DFT results

PET-MAD-S 1.6+D3(BJ) (machine-learned potential) gives Cd4 S3 Te1 (No. 215) (uniaxial strain ∥ [111]: +2.4%, transverse dimensions constant) (remark: without LO-TO splitting) a highest Γ-point phonon frequency of 264 cm^-1.
r2SCAN+rVV10 predicts that the Cu-In-Sn compound CuInSn (No. 107) (remark: doubtful) has a density of states within about 0.2 eV of the Fermi energy of 0.452 states/eV per atom and a mean Fermi velocity ⟨v_F⟩ of 10.28 10⁵ m/s.
PET-OMat-S (machine-learned potential) gives the Sc-Al compound ScAl2 (No. 227) (lattice parameters set to YAl2 values) a min. optical phonon freq. at Γ (imag. as negative) of 137.5 cm^-1.
r²SCAN predicts that SbTaO4 (Cmmm) (remark: doubtful: it includes the strain energy of another functional's geometry) has a formation energy per atom of -2.2 eV/atom.
PBEsol predicts that AgAsF4 (Cmmm) (at 8 GPa) has a unit-cell parameter a of 7.226 Å, a unit-cell parameter b of 7.242 Å, a c lattice constant of 3.233 Å, a density of 5.079 g/cm³, an avg. NN distance r_NN of 2.049 Å and a mean distance d_avg of the 6 nearest atoms from the Ag site of 2.314 Å.
PET-OMat-S (machine-learned potential) gives NbWSi4 (niobium tungsten silicide) (No. 38) a mean atomic volume of 14 Å^3/atom.
PBEsol gives paraelectric LiNbO3 (No. 167) a mean atomic volume of 11 Å^3/atom. Experimentally, LiNbO3 (R-3c) has a volume of 10.29 Å³/atom (diffraction).
CHGNet 0.3.0+D3(BJ) (machine-learned potential) predicts that ZrHfSiO6 (P2) (+3% uniaxial strain along [010]) has an E(ε) − E(0) of 1.785 meV/atom and a uniaxial tensile stress (negative in compression) of 0.878 GPa.